Computed values

Cs2Cd3Te4 (Ibam) | r2SCAN+rVV10 | volume 38.1 Å³ per atom; vs observed: volume 37.08 Å³/atom (diffraction)
Ti3VB6 (Amm2) | DFT-r2SCAN | volume 9.0 Å³ per atom
Y4In3Te9 (R-3m) | vdW-DF3-opt2 | volume 32.7 Å³ per atom
CdZn3Se4 (C2) | r2SCAN+rVV10 | volume 23.8 Å³ per atom
La6RhO12 (R-3) | DFT-r2SCAN | volume 16.0 Å³ per atom
BaWO3F2 (Pbcm) | DFT-r2SCAN | volume 16.2 Å³ per atom
Li5Sc4NbRh4CdSn5 (I-4) | r2SCANh | volume 16.9 Å³ per atom
Hf5N2 (C2/c) | DFT-r2SCAN | volume 16.5 Å³ per atom
Cu3GaSe4 (Pmn21) | DFT-r2SCAN | volume 21.0 Å³ per atom
Be2Nb2O7 (P-1) | DFT-HSE06 | volume 10.4 Å³ per atom
Ag6Sn (R-3m) | DFT-r2SCAN | volume 18.2 Å³ per atom
Cs4CdBi2 (R-3m) | DFT-r2SCAN | volume 58.7 Å³ per atom
ZnPt3O7 (R-3) | DFT-HSE06 | volume 12.1 Å³ per atom
hexagonal Li2O2 (P63/mmc) | DFT-r2SCAN | volume 8.0 Å³ per atom; vs observed: volume 8.37 Å³/atom (diffraction)
Tl3HfS2 (R3m) | r2SCAN+rVV10 | volume 25.7 Å³ per atom
Pd2HfS4 (I41/a) | DFT-r2SCAN | volume 17.9 Å³ per atom
CsInSb2As2 (C2) | DFT-r2SCAN | volume 37.1 Å³ per atom
Rb6PdGe4Cl24 (C2/m) | r2SCAN+rVV10 | volume 28.6 Å³ per atom
ScBi (P63/mmc) | DFT-r2SCAN | volume 27.7 Å³ per atom
Sc4GeS3 (P4/mmm) | DFT-r2SCAN | volume 18.6 Å³ per atom
SrSnN2 (R-3m) | r2SCAN+rVV10 | volume 14.3 Å³ per atom
InS9 (R-3) | DFT-HSE06 | volume 24.9 Å³ per atom
CsGe (C2/c) | r2SCAN+rVV10 | volume 39.3 Å³ per atom; vs observed: CsGe (P-43n): volume 39.77 Å³/atom (296 K, diffraction)
Sc3B3N (P-3m1), no spin | DFT-r2SCAN | volume 11.5 Å³ per atom